{"compound": "Li2CdSnS4", "space_group": "I-42m, No. 121", "system": "+3% biaxial strain in the (001) plane, other dimensions held", "method": "GGA-PBEsol", "calculated band gap [eV]": 1.69, "expt.": "unstrained Li2CdSnS4 (Pmn21): band gap 3.26 eV (powder, diffuse reflectance)"}
{"compound": "NbMn4Cd", "space_group": "F-43m, No. 216", "method": "GGA-PBEsol", "energy of formation [eV per atom]": 0.04}
{"compound": "alpha-B", "space_group": "R-3m", "system": "at 2.5 GPa", "method": "PET-OMAD-S (machine-learned potential)", "volume [Å³ per atom]": 7.1, "expt.": "B (R-3m) at ambient pressure: volume 7.32 Å³/atom (diffraction)"}
{"compound": "Ca2C3", "space_group": "C2/m, No. 12", "method": "AFQMC", "cohesive energy [eV/atom]": 5.429}
{"compound": "Zn5S2SeTe2", "space_group": "Cm, No. 8", "system": "+1% biaxial strain in the (001) plane", "method": "GGA-PBEsol", "volume [Å³ per atom]": 23.3}
{"compound": "LaAuS3", "space_group": "P21/m", "method": "GGA-PBEsol", "remark": "doubtful", "mean electronic relative permittivity": 9.435, "long-wavelength refractive index (mean over directions)": 3.072}
{"compound": "NaYO2", "space_group": "R3m, No. 160", "method": "HSE06 hybrid DFT", "calculated band gap [eV]": 5.49}
{"compound": "ScAlTe3", "space_group": "P2_1/m, No. 11", "method": "GGA-PBEsol", "calculated smallest direct gap [eV]": 1.045}